[MACE-MPA-0 (machine-learned potential)] C3Nb3Ta2Ti (space group R3): E_f = -0.60 eV/atom
[DSH] AuBr2Cs3 (space group I4/mmm), fixed Cs3AuI2 cell: computed electronic band gap = 4.74 eV
[optB88-vdW] Al2GaPd2 (space group P-3m1): average DOS within approximately ±0.2 eV of the Fermi level = 0.251 states/eV per atom
[GGA-PBEsol] Cu2Sb-type manganese aluminum germanide: average DOS within approximately ±0.4 eV of the Fermi level = 0.564 states/eV per atom, spin polarization around the Fermi energy = -40.58 %, highest spin moment of any atom = 1.767 μB; vs lab value: ordered moment = 1.4 μB (powder, for Mn, neutron diffraction)
[vdW-DF-cx+U] Ba2LaO6Ru (space group R-3) (remark: not the ground state): highest spin moment of any atom = 1.944 μB; vs lab value: Ba2LaO6Ru (P-1): ordered moment = 1.96 μB (powder, for Ru, neutron diffraction)
[r²SCAN] Ta4W (space group R-3m), on the lattice of V4W: frequency of the lowest Γ-point optical mode (negative values denote imaginary frequencies) = 166.9 cm^-1
[HSE] Al3Cu (space group Pmmn): average DOS within approximately ±0.2 eV of the Fermi level = 0.265 states/eV per atom
[r²SCAN] AsF5Rb2 (space group I4mm): computed Eg^dir = 5.682 eV
[MACE-MPA-0 (machine-learned potential)] HfNiSi3Ti (space group Amm2): modulus of rigidity (Hill average) = 61.78 GPa, E_Hill = 159.9 GPa, ν_VRH = 0.294, longitudinal acoustic velocity (polycrystalline average) = 5.563 km/s, isotropic aggregate VS = 3.003 km/s, Debye temperature ΘD from the average sound velocity = 405.4 K
[LDA] CdGeLi2Se2Te2 (space group C2): electron effective mass m* = 0.14 m_0
[r²SCAN] BiGe2SbSe5 (space group Cm), +0.5% uniaxial deformation along [100]: computed electronic band gap = 0.23 eV
[r²SCAN] CuSnSb (space group P3m1): E_f = 0.12 eV/atom
[GGA-PBEsol] Al7As5P2 (space group R3m): isotropic aggregate VS = 3.509 km/s, Debye temperature ΘD from the average sound velocity = 414.0 K
[OFR2] Hf4Ni (space group I4/m), at 6 GPa: computed electronic band gap = 0.00 eV
[HSE] Fe2GaMn (space group Fm-3m) (remark: not the ground state; doubtful): frequency of the lowest Γ-point optical mode (negative values denote imaginary frequencies) = -106.2 cm^-1
[MGGAC] Rb2LiAlF6 (space group P-3m1): electron effective mass m* = 0.56 m_0
[GGA-PBEsol] Mg2SiO4 (space group Cmc21): frequency of the lowest Γ-point optical mode (negative values denote imaginary frequencies) = 99.14 cm^-1, one-third of the trace of the high-frequency dielectric tensor = 3.324, orientationally averaged refractive index in the long-wavelength limit = 1.823; vs lab value: Mg2SiO4 (forsterite, Pnma): refractive index = 1.7
[SevenNet-0 (machine-learned potential)] Se3TeY2 (space group P-4m2): E_f = -1.49 eV/atom
[MACE-MPA-0+D3(BJ) (machine-learned potential)] AsGa3InP3 (space group Amm2), -0.5% uniaxial deformation along [001]: frequency of the lowest Γ-point optical mode (negative values denote imaginary frequencies) = 63.73 cm^-1
[r²SCAN] t-zirconia: frequency of the lowest Γ-point optical mode (negative values denote imaginary frequencies) = 103.4 cm^-1, average κL at room temperature = 5.586 W/m·K, in-plane (⊥ c) lattice thermal conductivity at room temperature = 6.226 W/m·K, lattice thermal conductivity parallel to c (300 K) = 4.306 W/m·K, orientation-averaged phonon thermal conductivity at room temperature for isotopically pure material = 5.606 W/m·K; vs lab value: thermal conductivity = 3 W/(m K) (tetragonal, ceramic, yttria-stabilised (Y-TZP)), thermal conductivity = 2.3 W/(m K) (TZP ceramic)
[r²SCAN] Be2SrAs2 (space group P-3m1) (remark: without LO-TO splitting): maximum zone-center phonon frequency (no LO-TO splitting) = 474 cm^-1
[PET-OMat-S (machine-learned potential)] CoRuScZr (space group P4mm), +2.4% (100) biaxial strain: energy relative to the unstrained structure = 16.09 meV atom⁻¹, direction-averaged in-plane stress σip (positive for tension) = 6.277 GPa
[WC] TaNbCo2SiGe (space group I-4) (remark: doubtful): harmonic average of the effective mass of holes over crystal directions = 0.604 m_0
[r²SCAN] InLuSe2 (space group R-3m): V/N = 27.6 Å3/atom